Compound; Space group; measured; Method; Modulus of elasticity in shear (isotropic) [GPa]; Polycrystalline Young's modulus E [GPa]; Isotropic Poisson's ratio; C11 [GPa]; C12 [GPa]; C13 [GPa]
rutile O2Ti; -; shear modulus 112.4 GPa (rutile, 298 K, isotropic average), Young's modulus 283 GPa (rutile, ceramic), Poisson's ratio 0.27 (rutile, isotropic average), C11 269 GPa, C12 177 GPa, C13 147 GPa (single crystal, 300 K); PBEsol; 112; 288; 0.289; 278; 195; 162
perovskite NaO3Os; -; -; r2SCAN+D3; 100; 251; 0.254; 306; 75.7; 155
β-AgI; -; shear modulus 4.4 GPa (β), Young's modulus 12 GPa (β), Poisson's ratio 0.4 (β), C11 29.3 GPa (wurtzite, 298 K), C12 21.3 GPa (295 K), C13 19.6 GPa (wurtzite, 298 K); r2SCAN+rVV10; 3.98; 11.5; 0.440; 37.1; 30.0; 28.0
spinel ZnCr2S4; Fd-3m; -; r2SCAN+D4; 47.3; 122; 0.295; 148; 75.2; 75.2
filled skutterudite Fe4LaSb12; -; shear modulus 57 GPa (skutterudite, 298 K, 99% dense), Young's modulus 141 GPa (skutterudite, 298 K, 99% dense), Poisson's ratio 0.23 (skutterudite, 298 K, 99% dense); revPBE+D3; 64.8; 160; 0.238; 228; 39.0; 39.0
rutile-type F2Ni; -; shear modulus 45.9 GPa, Poisson's ratio 0.331 (rutile, 300 K, Hill average from single-crystal elastic constants, ultrasonic pulse), C11 145 GPa (300 K, ultrasonic pulse superposition), C12 110.4 GPa (300 K, ultrasonic pulse superposition), C13 90.9 GPa (300 K, ultrasonic pulse superposition); PBE+U; 41.5; 110; 0.323; 126; 91.4; 77.7
rock-salt CHf; Fm-3m, No. 225; shear modulus 182 GPa (NaCl type, 298 K, sample density 11.94 g/cm3, not fully dense), Young's modulus 460 GPa, Poisson's ratio 0.17 (298 K), C11 500 GPa, C12 114 GPa (B1 NaCl, 298 K); r2SCAN+D4; 197; 468; 0.185; 528; 108; 108
cubic GeMg2; -; shear modulus 46.9 GPa (single crystal, isotropic average of measured single-crystal elastic constants), C11 117.9 GPa (sound velocities), C12 23 GPa; HSE06; 47.6; 111; 0.161; 120; 21.8; 21.8
tetragonal GeO2; -; shear modulus 150 GPa (tetragonal), Young's modulus 378 GPa (tetragonal, isotropic average), Poisson's ratio 0.256 (rutile, 293 K, Hill average of single-crystal elastic constants, ultrasonic pulse), C11 337.2 GPa (rutile structure, 298 K), C12 188.2 GPa (single crystal, ultrasonics), C13 187.4 GPa (rutile structure, 298 K); r2SCAN+D4; 151; 378; 0.256; 335; 194; 182
MgCu2-type Al2Gd; -; C11 161 GPa, C12 34.92 GPa (4 K, measured elastic constants); rVV10; 62.4; 148; 0.185; 167; 33.9; 33.9
zinc-blende ClCu; F-43m, No. 216; shear modulus 8.9 GPa, Young's modulus 24.8 GPa, Poisson's ratio 0.396 (zincblende, Hill average from single-crystal stiffnesses, ultrasonic pulse), C11 47 GPa (sphalerite, 300 K), C12 36.3 GPa (sphalerite); BLYP; 12.0; 32.7; 0.363; 48.7; 35.3; 35.3
scheelite-type BaMoO4; -; -; RPBE; 19.0; 50.1; 0.317; 75.0; 35.7; 32.1
Ca3Ga3TaSi2O14; P321; C11 159.8 GPa (4.2 K, ultrasonic pulse-echo), C12 75.2 GPa (impedance and pulse-echo), C13 77.6 GPa (296 K, at constant electric field); HSEsol; 39.0; 105; 0.348; 162; 79.4; 82.9
AlB2-type MgB2; P6/mmm; shear modulus 115.6 GPa (polycrystal, 295 K, resonant ultrasound spectroscopy), Young's modulus 273.5 GPa (ceramic, resonant ultrasound spectroscopy), Poisson's ratio 0.183 (ceramic, resonant ultrasound spectroscopy); HSEsol; 129; 304; 0.176; 446; 65.4; 33.8
LaRu4Sb12; Im-3, No. 204; C11 167.6 GPa (single crystal, 77 K, ultrasound); BEEF-vdW; 46.8; 119; 0.271; 175; 42.6; 42.6
δ′-Al3Li; -; -; r2SCAN; 50.1; 121; 0.211; 147; 31.5; 31.5
rock-salt BrLi; Fm-3m, No. 225; shear modulus 15.06 GPa (rock salt, 295 K, Hill average of single-crystal elastic constants, ultrasonic pulse), Young's modulus 37.67 GPa (NaCl structure, polycrystal, 298 K, Voigt-Reuss-Hill average of single-crystal constants, from single-crystal elastic constants), Poisson's ratio 0.259 (rock salt, 300 K, Hill average of single-crystal elastic constants, ultrasonic pulse), C11 39.4 GPa (300 K), C12 18.8 GPa (rock salt, single crystal); vdW-DF3-opt2; 19.5; 47.9; 0.225; 52.6; 17.2; 17.2
rock-salt ClRb; Fm-3m, No. 225; shear modulus 7.8 GPa, Young's modulus 19 GPa (polycrystal, 298 K), Poisson's ratio 0.268 (298.15 K), C11 36.24 GPa (cubic, single crystal, 300 K), C12 6.3 GPa (rocksalt); B3LYP; 7.90; 20.0; 0.264; 31.5; 5.4; 5.4
LuMnO3; P63cm, No. 185; -; LDA; 81.1; 213; 0.312; 252; 131; 144
ferroelectric NNaO2; -; -; BEEF-vdW; 12.4; 32.4; 0.302; 34.2; 18.8; 13.3
SSiZr; P4/nmm, No. 129; -; BEEF-vdW; 86.6; 210; 0.214; 255; 69.7; 76.5
Bi2MnTe4; R-3m; -; revTPSS; 16.0; 39.5; 0.235; 60.0; 18.1; 14.5
skutterudite RhSb3; -; -; r2SCANh; 63.9; 158; 0.239; 203; 50.0; 50.0
AlB2-type B2V; P6/mmm, No. 191; Young's modulus 510 GPa; HSE06+D3; 301; 696; 0.155; 812; 134; 135